DFT results

[r2SCAN] SrMg2Au in Cmcm: mean atomic volume = 26.2 A^3/atom
[HSE06] BaSrTi2O6 in I4mm: mean atomic volume = 12.4 A^3/atom
[HSE06] Al5Sb3Te3 in Pmm2: mean atomic volume = 31.0 A^3/atom
[r2SCAN] Sc5SbTe4 in I4/m: mean atomic volume = 25.5 A^3/atom
[HSE06] Pb4Hf3TiO12 in Pm: mean atomic volume = 14.0 A^3/atom
[r²SCAN+U] BaCu(AsO4)F in P2_12_12_1: mean atomic volume = 13.8 A^3/atom
[r2SCAN] Ti3ON in C2/m: mean atomic volume = 11.2 A^3/atom
[r2SCAN] GdScGe in I4/mmm: mean atomic volume = 23.6 A^3/atom
[r²SCAN+D4] Y2SiI2 in R-3m: mean atomic volume = 32.8 A^3/atom
[optB86b-vdW] SrCaSi in Pnma: mean atomic volume = 29.5 A^3/atom [observed: volume 30.63 Å³/atom (diffraction)]
[r2SCAN] LaRh6Si4 in P-6m2: mean atomic volume = 14.8 A^3/atom
[HSE06] BiAuO2 in C2/c: mean atomic volume = 20.4 A^3/atom
[HSE06+D3] tribromofluoromethane (CBr3F) in Pnma: mean atomic volume = 26.1 A^3/atom
[r²SCAN+rVV10] Te4O9 in R-3: mean atomic volume = 14.0 A^3/atom [observed: volume 13.97 Å³/atom (diffraction)]
[r2SCAN] Th3PN3 in R3m: mean atomic volume = 19.2 A^3/atom
[r2SCAN] Sc4GeTe3 in P2/c: mean atomic volume = 24.6 A^3/atom
[r2SCAN] aluminium arsenate (AlAsO4) in I-4: mean atomic volume = 16.3 A^3/atom [observed: AlAsO4 (P3121): volume 13.68 Å³/atom (diffraction)]
[PBEsol] FeB-type hafnium monoboride in Pnma: mean atomic volume = 12.7 A^3/atom
[rev-vdW-DF2] Pb2Pr4Cl3 in P-3m1: mean atomic volume = 30.6 A^3/atom
[r²SCAN+U] MnTi2F9 in Cc: mean atomic volume = 14.0 A^3/atom
[r²SCAN+rVV10] Bi2Ga2Se5 in P-3m1: mean atomic volume = 25.1 A^3/atom
[r²SCAN+U] Gd2Ni2O5 in P4/mmm: mean atomic volume = 11.5 A^3/atom
[r2SCAN] Hf5O2N5 in C2/m: mean atomic volume = 11.6 A^3/atom
[r2SCAN] LiLa2Sn6 in Cmmm: mean atomic volume = 27.3 A^3/atom
[r2SCAN] rhodium monoboride (RhB) in P-6m2: mean atomic volume = 10.4 A^3/atom
[r2SCAN] ScMg2Zn in I4/mmm: mean atomic volume = 20.2 A^3/atom
[r2SCAN] Y2CrO6 in I-42m: mean atomic volume = 13.5 A^3/atom
[r²SCAN0] mullite-type Bi2Al4O9: mean atomic volume = 11.7 A^3/atom [observed: volume 11.90 Å³/atom (diffraction)]
[HSE06+D3] ZnInAsS in R3m: mean atomic volume = 23.5 A^3/atom
[r2SCAN] praseodymium aluminum borate (PrAl3(BO3)4) in R32: mean atomic volume = 9.3 A^3/atom
[r²SCAN+rVV10] Nb4H3Se2S6 in P-6m2: mean atomic volume = 16.6 A^3/atom
[HSEsol] Pb2HgO2Cl2 in C2/m: mean atomic volume = 21.5 A^3/atom